Within PBE, Fe$_2$Ni$_4$LiZnAl$_4$ (Pm, #6) is found to have a net magnetic moment μ of 0.09 μB/atom.

Within PBEsol, the (001) facet of Na$_3$AsS$_4$ (I-43m, #217) (17.5-Å-thick slab) is found to have an electron affinity (EA) of 4.38 eV.

Within PBEsol, the (11-20) surface of InGaAl2Sb4 (R3m) (11.0 Å film) is found to have an average nearest-neighbor distance of 2.672 Å, a slab thickness between the outermost nuclei of 9.829 Å and a minimum interatomic distance of 2.621 Å.

B2 AlRh (Pm-3m) was studied in r2SCAN (remark: doubtful), where its DOS near E$_F$ (about ±0.4 eV) equals 0.265 states/eV per atom.

Within LDA, a neutral missing Pt atom in BaSrPt$_2$As$_2$ (P-3m1, #164) (supercell of 24 atoms) (remark: doubtful) is found to have a DOS near E$_F$ (about ±0.4 eV) of 0.511 states/eV per atom.

rhombohedral Sb2Se3 (R-3m) was studied in r2SCAN+D3(BJ), where its formation enthalpy equals -0.28 eV atom⁻¹. In the lab, Sb2Se3 (Pnma) shows a formation enthalpy of -128 kJ/mol (at 298.15 K, by direct synthesis calorimetry).

A neutral missing Ru atom in RuCoSi$_2$Sb$_2$ (R3m, #160) (supercell of 24 atoms) was studied in PBEsol, where its mean outward relaxation of the nearest neighbours around the defect equals -0.040 Å and its greatest distance moved by any host atom equals 0.640 Å.

A neutral interstitial O atom in HfGeSi$_4$N$_8$ (I-4, #82) (28-atom cell, chemical potentials of the pure elements) was studied in PBEsol, where its ΔE$_f$ equals -0.20 eV.

Within LDA, the (110) facet of B2 NiAl (Pm-3m, #221) (10.0-Å-thick slab) is found to have an average nearest-neighbor distance of 2.418 Å, a slab thickness between the outermost nuclei of 8.185 Å and a minimum interatomic distance of 2.368 Å.

MnCoP (P-62m, #189) was studied in PET-OMat-S (machine-learned potential), where its formation enthalpy equals -0.64 eV atom⁻¹.

Within PBE, H at the O position (3-fold site) in m-HfO$_2$ (1 out of 16) is found to have a lattice parameter a of 5.138 Å, a b lattice parameter of 5.191 Å, a length of lattice vector c of 5.325 Å, an avg. dopant–NN distance (3 neighbors) of 2.121 Å and a relative change in volume per atom of -0.509 %.

The (100) surface of OsSnS (Pmn21) (6.1 Å film) was studied in PBE0@PBE (remark: doubtful: the step to a band edge, which was taken from another method's bands, may not hold here), where its electron affinity (EA) equals 3.95 eV.

Within LDA, a neutral B vacancy (site 1 of 2) in BN (P-6m2) (36-atom cell, B-rich) (remark: doubtful: it includes the strain energy of another functional's geometry) is found to have a ΔE$_f$ of 10.36 eV.

Within HSE06@PBE, the (100) surface of CdHgS2 (Pmn21) (4.2 Å film) is found to have an electron affinity (EA) of 3.80 eV.

Within LDA, GaAl$_2$N$_3$ (P-3m1, #164) is found to have a theoretical electronic band gap of 2.69 eV. Experimentally, GaAl2N3 (alloy, P63mc) has a band gap of 4.87 eV (film, optical transmittance and reflectance).

Within r2SCAN, Y at the Th position in ThWB$_4$ (Cmmm, #65) (1 out of 4) is found to have a DOS near E$_F$ (about ±0.4 eV) of 0.274 states/eV per atom.

A neutral missing Ti atom in Ba$_2$ZrTiO$_6$ (Fm-3m, #225) (supercell of 40 atoms) was studied in PBE+U (remark: doubtful: the moment doesn't fit the electron count, so bands are partly filled on this k-mesh), where its net spin magnetic moment per cell equals 3.33 μB and its max. atomic spin moment m$_s$ equals 0.450 μB.

tiemannite (HgSe) was studied in PBEsol, where its volume equals 29.0 A^3/atom. In the lab, it shows a volume of 27.98 Å³/atom (diffraction).

Within PBEsol, a neutral missing Ge atom (site 3 of 3) in SnGe$_3$Si$_8$ (P3m1, #156) (36-atom cell, chemical potentials of the pure elements) (remark: doubtful: it includes the strain energy of another functional's geometry) is found to have a ΔE$_f$ of 3.32 eV.

Within PBEsol, TiGeSi (F222, #22) is found to have a DOS near E$_F$ (about ±0.2 eV) of 0.364 states/eV per atom.

Mn2ZnAl (P4/mmm) was studied in PBEsol, where its DOS near E$_F$ (about ±0.2 eV) equals 0.691 states/eV per atom, its average Fermi velocity equals 3.753 10⁵ m/s, its spin polarization P close to the Fermi level equals -46.34 %, its Voigt–Reuss–Hill shear modulus equals 76.60 GPa, its VRH Young's modulus equals 193.3 GPa and its elastic tensor component C$_{11}$ equals 255.3 GPa.

Within PBEsol, Co at the Mn position in LiMnO$_2$ (P2/c, #13) (1 out of 8) is found to have a theoretical electronic gap between occupied and empty levels of 0.000 eV.

Within PBE, the (110) facet of face-centered cubic Pd (5.6-Å-thick slab) is found to have a DOS near E$_F$ (about ±0.2 eV) of 2.502 states/eV per atom.

Within SevenNet-l3i5 (machine-learned potential), Co$_4$SiGe$_3$ (Cm, #8) is found to have a formation enthalpy of -0.32 eV atom⁻¹.

The (11-20) facet of InGaAlP$_3$ (P3m1, #156) (4.0-Å-thick slab) was studied in LDA (remark: doubtful: it includes the strain energy of another functional's geometry), where its specific surface energy equals 0.75 J/m2.

Within LDA, Al at the Sn position (site 1 of 3) in Sn$_3$GeO$_8$ (Pmmm, #47) (1 out of 6) is found to have a theoretical largest eigenvalue gap in the neighborhood of the Fermi level of 0.949 eV and a theoretical electronic gap between occupied and empty levels of 0.000 eV.

Within WC, Mg$_2$SnGe$_5$O$_8$ (Pm, #6) (remark: doubtful: the cell and its end members may not have kept one structure) is found to have a mixing energy relative to MgSn$_3$O$_4$ and MgGe$_3$O$_4$ in the P21/m structure of 1.089 meV atom⁻¹.

Neutral Fe on the Ni site in awaruite (FeNi$_3$) (Ni-rich limit, 32-atom supercell) was studied in PBEsol, where its ΔE$_f$ equals 0.53 eV.

ScF3 (R-3c) was studied in SCAN, where its theoretical electronic band gap equals 6.93 eV.

Within r2SCAN, the (100) facet of rutile TiO$_2$ (9.2-Å-thick slab) is found to have an average nearest-neighbor distance of 1.855 Å, a slab thickness between the outermost nuclei of 8.809 Å and a minimum interatomic distance of 1.835 Å.

Within PBEsol, the (11-20) surface of CdZnSeTe (R3m) (6.4 Å film) is found to have an ionization energy of 5.43 eV.

Within r2SCAN+rVV10, a sheet of Sc2Ge2S5 (P-3m1) (2 layers) is found to have an electron affinity (EA) of 5.03 eV.